DFT-PBEsol gives monoclinic HgZnSeTe (C2) a ΔH_f of -0.33 eV atom⁻¹.
r2SCAN-L predicts that rhombohedral B2PSb (R3m) has a ΔH_f of 0.09 eV atom⁻¹.
WC gives tetragonal Al5RhZr (P4/mmm) a ΔH_f of -0.64 eV atom⁻¹.
DFT-HSE06 predicts that monoclinic Ti2Hf4Si3Ge (Cm) has a ΔH_f of -0.71 eV atom⁻¹.
DFT-PBEsol gives tetragonal GaMn2Cr (P4/mmm) (remark: doubtful) a ΔH_f of -0.07 eV atom⁻¹.
DFT-HSE06 gives MoSi2-type PdTi2 (remark: doubtful: it includes the strain energy of another functional's geometry) a ΔH_f of -0.51 eV atom⁻¹.
rev-vdW-DF2 gives rhombohedral Cu4Ag2Pt (R3m) (remark: doubtful: it includes the strain energy of another functional's geometry) a ΔH_f of 0.03 eV atom⁻¹.
PET-MAD-S 1.6 (machine-learned potential) gives NbRhPtCu (I-4m2) a ΔH_f of -0.55 eV atom⁻¹.
Experimentally, Al4CO4 (Cmc21) has a formation enthalpy of -2303 kJ/mol (powder, 298.15 K, vapour pressure measurements). DFT-r2SCAN gives orthorhombic Al4CO4 (Cmc21) a ΔH_f of -2.57 eV atom⁻¹.
rev-vdW-DF2 gives SbPTe3 (C2/m) a ΔH_f of 0.03 eV atom⁻¹.
DFT-r2SCAN gives orthorhombic In3P2Sb (Pmm2) a ΔH_f of -0.28 eV atom⁻¹.
DFT-r2SCAN gives monoclinic Co4NbTi3Si4 (Pm) a ΔH_f of -0.28 eV atom⁻¹.
PBEsol+D3(BJ) predicts that trigonal Ba3P2S8 (P-3m1) has a ΔH_f of -1.57 eV atom⁻¹.
PET-OMat-S (machine-learned potential) gives Sc8Fe2In3Ga3 (I4/mmm) a ΔH_f of -0.42 eV atom⁻¹.
DFT-HSE06 predicts that monoclinic ordered Sc2Te2.5Se0.5 (C2) has a ΔH_f of -1.49 eV atom⁻¹.
SCAN predicts that monoclinic Al3W2MoO12 (C2/m) (remark: doubtful: it includes the strain energy of another functional's geometry) has a ΔH_f of -2.70 eV atom⁻¹.
optPBE-vdW predicts that tetragonal Ru4MoTi5 (P4/mmm) (remark: doubtful: it includes the strain energy of another functional's geometry) has a ΔH_f of -0.62 eV atom⁻¹.
DFT-r2SCAN predicts that monoclinic NbRbKBr2I4 (C2) has a ΔH_f of -1.35 eV atom⁻¹.
DFT-HSE06 predicts that tetragonal In4Ag (I4/m) (remark: doubtful: it includes the strain energy of another functional's geometry) has a ΔH_f of 0.04 eV atom⁻¹.
DFT-PBEsol gives tetragonal Zn3Mg2S4Se (I-4m2) a ΔH_f of -1.01 eV atom⁻¹.
DFT-PBEsol predicts that YLuN2 (P-3m1) has a ΔH_f of -1.92 eV atom⁻¹.
DFT-HSE06 gives monoclinic ordered In0.2Ga0.8As (Cm) a ΔH_f of -0.43 eV atom⁻¹.
DFT-PBEsol predicts that orthorhombic AuCu4Co3Ru (Imm2) has a ΔH_f of 0.23 eV atom⁻¹.
DFT-HSE06 predicts that tetragonal InPd2BaGe (P4/nmm) (remark: doubtful: it includes the strain energy of another functional's geometry) has a ΔH_f of -0.76 eV atom⁻¹.
MACE-MPA-0 (machine-learned potential) predicts that Cu4Zn2SiGeS8 (Amm2) has a ΔH_f of -0.50 eV atom⁻¹.
DFT (LDA) predicts that monoclinic ordered Ba0.5Sr0.5S6 (C2) has a ΔH_f of -0.77 eV atom⁻¹.
mBEEF gives tetragonal Cu8Ni2RhRu (I4/mmm) (remark: doubtful: it includes the strain energy of another functional's geometry) a ΔH_f of 0.11 eV atom⁻¹.
DFT-HSE06 gives AgAu3In4O8 (R-3m) a ΔH_f of -1.03 eV atom⁻¹.
DFT-HSE06 gives monoclinic ordered Zn0.375Cd0.625S (Pm) a ΔH_f of -0.80 eV atom⁻¹.
DFT-HSE06 predicts that rhombohedral Ag6Au7 (R-3m) (remark: doubtful: it includes the strain energy of another functional's geometry) has a ΔH_f of 0.01 eV atom⁻¹.
SevenNet-l3i5 (machine-learned potential) predicts that Ni2TeSe3 (R-3m) (remark: doubtful: it includes the strain energy of another functional's geometry) has a ΔH_f of -0.23 eV atom⁻¹.
DFT (LDA) predicts that monoclinic ordered Ga0.75Al0.25N (Cm) (remark: doubtful: it includes the strain energy of another functional's geometry) has a ΔH_f of -0.95 eV atom⁻¹.